First-principles data

According to PET-OMat-S+D3(BJ) (machine-learned potential), ordered AlP₀.₂Sb₀.₈ [I4̄] has a compression modulus of 60 GPa. According to TPSSh, CaInAsO [P63mc] has a calculated band gap of 1.42 eV. According to PBEsol, YAlN₂ [P3m1] ([11̄00] axis strained by +3%, remaining dimensions unchanged) has an energy relative to the unstrained structure of 7.537 meV/atom and an axial stress under uniaxial loading (tensile positive) of 5.639 GPa. At the rev-vdW-DF2 level, L12 PtNi3 [Pm-3m] shows a density of states within about 0.4 eV of the Fermi energy of 1.555 states/eV per atom, an electron spin polarization in an energy window around EF of -49.57 % and a largest atomic spin magnetic moment of 0.682 Bohr magnetons. At the MACE-MPA-0 (machine-learned potential) level, Au₂InSi₃ [P4̄m2] shows a cell volume per atom of 19.9 A^3/atom. According to r2SCAN, D03 triiron silicide ([110] axis strained by -3.6%, remaining dimensions unchanged) has a density of states within about 0.2 eV of the Fermi energy of 0.691 states/eV per atom, an average vF of 4.099 10⁵ m/s, an electron spin polarization in an energy window around EF of -35.63 %, a largest atomic spin magnetic moment of 2.635 Bohr magnetons and an axial stress under uniaxial loading (tensile positive) of -13.10 GPa. When unstrained Fe3Si (Fm-3m) is measured, the ordered moment is 1.2 μB (for Fe). According to r2SCAN, Mo2MnS2Se4 [P3m1] (remark: not the ground state) has a magnetic moment of 0.33 Bohr magnetons per atom. At the PBEsol level, Zr₄CN [Cmmm] (-1% biaxial strain parallel to (010)) shows a density of states within about 0.2 eV of the Fermi energy of 0.623 states/eV per atom, an energy relative to the unstrained structure of 3.890 meV/atom and an average in-plane normal stress (+ tensile, − compressive) of -3.873 GPa. According to MVS, Zn₂GeSiN₄ [I4̄2m] has a harmonic mean of the directional hole effective masses of 1.253 m_0. At the LDA level, TiPt₂S₅Se [P3m1] (remark: doubtful: it includes the strain energy of another functional's geometry) shows a formation energy per atom of -0.78 eV atom⁻¹. At the PBEsol level, Cs₃Au₂Br [Immm] (pressurized to 1 GPa) shows a wavenumber of the lowest-lying optical phonon at the Brillouin zone centre (negative if imaginary) of 20.74 1/cm. According to LDA, indium sulfide [R3̄m] has a wavenumber of the lowest-lying optical phonon at the Brillouin zone centre (negative if imaginary) of -83.14 1/cm. According to PBEsol+D3(BJ), Ga₂AlP₂Sb [I4̄m2] (pressurized to 3 GPa) has a calculated band gap of 0.60 eV. According to r2SCAN, Mn2OsSi [Pmmm] (-1.2% biaxial strain in the (100) plane) (remark: doubtful) has a cell volume per atom of 12.2 A^3/atom. At the HSE06 level, HgCd₃SSe₃ [Cm] shows an average distance between Cd and its 4 nearest neighbours of 2.632 Å. According to r2SCAN, Sr₂OPo [P4/nmm] (strained +4.5% in shear between [001] and [110]) (remark: without LO-TO splitting) has an ω_max(Γ) of 383 1/cm. At the PBEsol level, PtPdTe₃S [P3m1] shows a calculated band gap of 0.00 eV. According to r²SCAN0, ordered W₀.₅Mo₀.₅S₂ [P6̄m2] has a calculated band gap of 2.11 eV. Experimentally, W0.5Mo0.5S2 (alloy, P63/mmc) has a band gap of 1.4 eV (photoluminescence at ambient conditions). At the r²SCAN+rVV10 level, AuInI₄ [I4̄] (lattice fixed to that of AgInI₄) shows a calculated lowest direct bandgap of 1.975 eV. According to r2SCAN, LaPdGa3 [I4mm] has a wavenumber of the lowest-lying optical phonon at the Brillouin zone centre (negative if imaginary) of 72.14 1/cm. According to optPBE-vdW, YInGaAlSb₄ [Pm] has a formation energy per atom of -0.22 eV atom⁻¹. According to PBEsol, Sr₂GaGe [Amm2] has a cell volume per atom of 29.0 A^3/atom. According to LDA, SrAg₅ [F4̄3m] (pressurized to 1 GPa) has a wavenumber of the lowest-lying optical phonon at the Brillouin zone centre (negative if imaginary) of 59.70 1/cm. According to BEEF-vdW, CaAl₂Ga₄ [I4/mmm] has a density of states within about 0.2 eV of the Fermi energy of 0.425 states/eV per atom. According to MACE-MPA-0 (machine-learned potential), tetragonal zircon bismuth vanadate (+0.8% biaxial strain parallel to (001)) has a cell volume per atom of 15.0 A^3/atom. In experiments on unstrained BiVO4 (I41/amd), the volume is 14.63 Å³/atom (diffraction). According to r2SCAN, Li₃Zr₃PdPt₂Ga₃ [Imm2] has a calculated band gap of 1.25 eV. According to PBEsol, rock-salt indium phosphide [Fm3̄m] has an elastic stiffness coefficient c44 of 27.48 GPa, a Hill-averaged Poisson ratio of 0.299, a longitudinal acoustic velocity (polycrystalline average) of 4.815 km s⁻¹, a transverse elastic wave velocity in the polycrystal of 2.576 km s⁻¹ and a θD from the mean sound velocity of 313.9 K. When InP (F-43m) is measured, the Poisson's ratio is 0.36, the transverse speed of sound is 3.08 km/s and the Debye temperature is 420 K. When InP (zincblende, F-43m) is measured, the longitudinal speed of sound is 5.13 km/s (300 K). At the rSCAN level, Cs₃NaMoWO₈ [P3m1] (remark: doubtful: it includes the strain energy of another functional's geometry) shows a formation energy per atom of -2.31 eV atom⁻¹. According to r²SCAN0, Na₃MoO₃F₃ [R3] (-3% biaxial strain parallel to (0001)) has a calculated lowest direct bandgap of 6.848 eV. At the WC level, ZnY3N [Pmmm] (remark: doubtful: it includes the strain energy of another functional's geometry) shows a formation energy per atom of -0.79 eV atom⁻¹. At the BLYP level, Pd₂Al [I4/mmm] shows a density of states within about 0.2 eV of the Fermi energy of 0.362 states/eV per atom. At the PBEsol level, Au₂AgZn [P4/mmm] shows a wavenumber of the lowest-lying optical phonon at the Brillouin zone centre (negative if imaginary) of 66.02 1/cm.